Computed values

Ag2CdSiS4 (space group Pmn21); r²SCAN+rVV10; theoretical E_g: 1.50 eV; vs experimental value: band gap = 2.56 eV (powder, diffuse reflectance)
HgZn2Se3 (space group Cc); DD-RSH-CAM with spin-orbit coupling; theoretical E_g: 1.70 eV
cubic BAs (space group F-43m); G0W0 with spin-orbit coupling; theoretical E_g: 1.99 eV; vs experimental value: band gap = 1.82 eV (zincblende)
Y2AsO (space group Pmmn); r2SCAN meta-GGA; theoretical E_g: 0.00 eV